alpha-Bi$_{2}$Se$_{3}$, +2.4% [11$\bar{2}$0] uniaxial strain, lateral dimensions fixed / optB88-vdW / elastic strain energy 3.966 meV/atom / applied uniaxial stress (σ > 0 for tension) 1.819 GPa
chalcopyrite CdGeAs$_{2}$, +2.4% [001]/[110] shear strain / r2SCAN meta-GGA (remark: doubtful: the gap is so narrow that the bands may be crossed or inverted) / theoretical minimum direct band gap 0.072 eV [experiment: unstrained CdGeAs2 (I-42d): band gap = 0.57 eV]
AlB2-type MgB$_{2}$ / HSE06 hybrid DFT / E$_{f}$ -0.12 eV atom⁻¹ [experiment: formation enthalpy = -55.66 kJ/mol (calorimetry)]
TaNi2Al (Fm-3m) / v2-sregTM / theoretical band gap 0.00 eV [experiment: band gap = 0 eV (Heusler, a metal, no gap)]
ZrPd2Ga (Fm-3m) / PET-OMat-S (machine-learned potential) (remark: without LO-TO splitting) / highest Γ-point phonon frequency 169 cm⁻¹
MgLu$_{3}$O (#221) / SCAN+rVV10 (remark: doubtful) / density of states N(E) averaged over approximately E$_{F}$ ± 0.2 eV 0.436 states/eV per atom
SbTe5 (P2/m) / HSE06 hybrid DFT / theoretical band gap 0.00 eV
PN$_{2}$F$_{5}$ (#1) / rVV10 / softest optical mode frequency at q = 0 (negative if unstable) 18.17 cm⁻¹
half-Heusler NbFeBi / DFT-LDA / volume per atom 17.6 Å³ per atom
PdNb2Te6 (C2/m) / HISS / theoretical band gap 0.00 eV
Ca$_{2}$RhN$_{2}$ (#139) / GGA-PBEsol (remark: without LO-TO splitting) / highest Γ-point phonon frequency 746 cm⁻¹
Pt$_{2}$B (#58) / optPBE-vdW / volume per atom 13.5 Å³ per atom
Ag$_{2}$Ga$_{2}$SSe$_{3}$ (#5) / PET-OMat-S (machine-learned potential) / E$_{f}$ -0.47 eV atom⁻¹
YAgS$_{2}$ (#19), same cell size and shape as YAgSe$_{2}$ / PET-OMat-S (machine-learned potential) (remark: doubtful) / softest optical mode frequency at q = 0 (negative if unstable) 17.12 cm⁻¹
Li$_{4}$TiSnO$_{6}$ (#12) / PBEsol+U (remark: doubtful: it includes the strain energy of another functional's geometry) / excess enthalpy over a mechanical mixture of Cmmm Li$_{2}$SnO$_{3}$ and Cmmm Li$_{2}$TiO$_{3}$ 20.76 meV/atom
scheelite-type CaMoO$_{4}$ (#88) / r2SCAN+SOC / theoretical minimum direct band gap 3.800 eV [experiment: band gap = 3.79 eV (tetragonal scheelite, powder, UV-vis diffuse reflectance)]